Computed values

compound & symmetry & system & method & remark & result & experiment \\
\hline
YTi$_{2}$O$_{5}$ & #31 & - & r²SCAN+U & - & average volume per atom 12.8 Å³ per atom & - \\
zinc-blende AlP & F-43m & - & evGW0 from r²SCAN & - & minimum direct band gap (evGW0) 4.56 eV & smallest direct gap = 3.63 eV (zincblende, 4 K, optical) \\
Ca$_{6}$SnO$_{8}$ & #225 & - & a hybrid's calculation of manganese's light (HSE06 ΔSCF on r²SCAN+U's structure, scaled to measurement) & - & emission energy E$_{em}$ of Mn²⁺ 2.115 eV & - \\
Cu$_{2}$InAlTe$_{4}$ & #82 & point defect Nb$_{Cu}$ & the study of a defect (r²SCAN+rVV10, along one configuration coordinate) & - & Huang–Rhys parameter S of the defect center 229.1 & - \\
Ga$_{4}$AsP$_{3}$ & #215 & - & HSE06 & - & theoretical minimum direct energy gap 1.94 eV; bandgap calculated with spin–orbit coupling (SOC) 1.88 eV & GaP0.75As0.25 (alloy, F-43m): band gap = 2.12 eV (300 K, indirect, single-crystal epitaxial film, optical measurement) \\
CuMnO2 & C2/m & - & r²SCAN+U+rVV10 & - & average volume per atom 11.4 Å³ per atom & volume = 11.38 Å³/atom (diffraction) \\
Ba$_{3}$Si$_{6}$O$_{12}$N$_{2}$ & #147 & - & G0W0@r²SCAN, before the exciton & - & theoretical G0W0 band gap without excitonic effects 7.57 eV & - \\
SiC$_{6}$P$_{2}$H$_{18}$Cl$_{4}$ & #14 & - & HSE06 & - & theoretical minimum direct energy gap 5.55 eV & - \\
Li4PdCrO6 & C2 & (10-1) surface & r²SCAN+rVV10 & - & specific surface energy 1.05 J/m² & - \\
HfNi5 & F-43m & - & r²SCAN & - & net spin moment 0.25 μB/atom & - \\
Nb$_{11}$Ga$_{4}$ & #10 & - & PBEsol & - & theoretical E$_{g}$ 0.00 eV & - \\
Ca$_{5}$MgO$_{6}$ & #12 & - & r²SCAN+rVV10 & - & net spin moment 0.00 μB/atom & - \\
Heusler Au2ZrIn & Fm-3m & - & PBEsol & - & theoretical E$_{g}$ 0.00 eV & - \\
Y$_{5}$SnSe$_{5}$ & #12 & - & r²SCAN & - & net spin moment 0.00 μB/atom & - \\
orthorhombic bismuth calcium niobate & - & - & r²SCAN & - & G-modulus 57 GPa; Young's modulus 137 GPa & - \\
BaGa$_{2}$SiSe$_{6}$ & #1 & - & the study of doping limits (r²SCAN+rVV10, against HSE06's band edges) & - & n-type Fermi-level limit below E$_{C}$ 1.02 eV; E$_{F}$ − E$_{V}$ at the p-type doping limit 0.73 eV & - \\
Nd$_{4}$AsS$_{3}$ & #139 & - & r²SCAN+rVV10 & - & B$_{0}$ 90 GPa & - \\
Mg$_{3}$SeS$_{2}$ & #9 & - & HSE06 & - & theoretical minimum direct energy gap 4.10 eV; bandgap calculated with spin–orbit coupling (SOC) 4.04 eV & - \\
Bi$_{2}$GeTe$_{4}$ & #166 & - & HSE06+D3 & - & ΔH$_{f}$ -0.20 eV/atom & formation enthalpy = -114 kJ/mol \\
Ca3La2Ag3VF18 & Pm & - & PBE0 & - & maximum magnetic moment on an individual atom 1.50 Bohr magnetons; magnetic polarization J 0.06 T; energy gain of the FM state over the most stable alternative spin configuration 0.0 meV per magnetic atom & - \\
BaCoSiO4 & P63 & - & r²SCAN+U & the magnetic order is undecided & maximum magnetic moment on an individual atom 2.50 Bohr magnetons; magnetic polarization J 0.00 T; energy gain of the FM state over the most stable alternative spin configuration -1 meV per magnetic atom & - \\
GaSe2 & P-1 & neutral Ga vacancy, Ga-rich & r²SCAN+rVV10 & - & energy of formation 1.68 eV & - \\
Ba$_{4}$CaPdSi$_{8}$B$_{4}$O$_{28}$ & #42 & - & r²SCAN & - & B$_{0}$ 96 GPa & - \\
KCu$_{3}$Te$_{2}$ & #12 & - & r²SCAN & - & average volume per atom 23.6 Å³ per atom & volume = 23.66 Å³/atom (diffraction) \\
Tm$_{2}$Sn$_{2}$O$_{7}$ (thulium stannate) & #227 & - & r²SCAN & 4f moments left out & net spin moment 0.00 μB/atom & - \\
Co$_{2}$AlGe & #225 & (331)-oriented surface & r²SCAN & - & specific surface energy 1.82 J/m² & - \\
wurtzite-stannite Cu$_{2}$MnSiSe$_{4}$ & - & - & r²SCAN+rVV10 & - & maximum magnetic moment on an individual atom 4.25 Bohr magnetons; magnetic polarization J 0.00 T; energy gain of the FM state over the most stable alternative spin configuration -6 meV per magnetic atom & - \\
Mg$_{2}$Ag$_{3}$ & #139 & - & r²SCAN+rVV10 & - & B$_{0}$ 80 GPa & - \\
Cu$_{2}$HgSiTe$_{2}$Se$_{2}$ & #5 & - & HSE06 & - & theoretical minimum direct energy gap 0.84 eV; D$_{calc}$ 6.28 g/cm³; energy relative to the most stable decomposition products 22 meV/atom & - \\
eta-W$_{3}$Fe$_{3}$C & - & (111)-oriented surface & r²SCAN & on the W side of (111), with the saddle 0.44 eV below the gas & dissociative adsorption barrier of gas-phase H$_{2}$ (r2SCAN) 0 eV & - \\
BeO (beryllium monoxide) & #216 & - & HSE06's gap, shifted by Allen-Heine-Cardona theory (r²SCAN) and a learned potential's expansion (of a structure that only it relaxed) & - & E$_{g}$ (300 K, r2SCAN phonons) 7.91 eV & - \\
Zn$_{8}$Ga$_{15}$WO$_{32}$ & #166 & - & PBEsol & - & B$_{0}$ 178 GPa & - \\